compound  symmetry  system  measured  theory  remark  bulk modulus [GPa]
B2 CoAl  Pm-3m  -  bulk modulus = 162 GPa  GGA-PBEsol  -  194
Mn3NiSb3As5  No. 6  -  -  PET-OMat-S (machine-learned potential)  not the ground state  117
RbThCuS3  No. 63  -  -  GGA-PBEsol  -  34
Pb  No. 227  1.5 GPa  Pb (Fm-3m) at ambient pressure: bulk modulus = 41 GPa  PBE+rVV10L  -  35
Janus SnSSe  P3m1  -  -  PBE+D3(BJ)  -  35
TaNbC2  Ama2  -  -  PET-OMAD-S (machine-learned potential)  -  264
B2 MgY  Pm-3m  started as Pmma  bulk modulus = 42 GPa (Voigt average from measured stiffnesses)  RPBE  -  40
L12 Ni3Au  -  -  -  AM05  -  206
hexagonal GaTe  -  -  GaTe (C2/m): bulk modulus = 36.1 GPa (high-pressure diffraction)  LDA  -  30
CoPtPd  No. 156  -  -  PET-OMat-S (machine-learned potential)  -  187
GeCO4  No. 216  -  -  PBE+U  -  150
Li2TaVO6  No. 148  in the Li2TaAsO6 lattice  -  MACE-MPA-0+D3(BJ) (machine-learned potential)  -  180